Q: What does DFT (PBE) give for a neutral P vacancy defect (site 2 of 5) in GaAl4P5 (space group Cm, #8) (30 atoms per supercell, pure elements as reference)?
A: The E_f is 3.50 eV.

Task: estimate the DFT (PBE) result for CdZnSe2 (space group P3m1).
Answer: calculated direct band gap 0.611 eV
Experimentally, CdZnSe2 (alloy, F-43m) has a band gap of 2.1 eV (experimental value quoted from Adachi's 2009 compilation).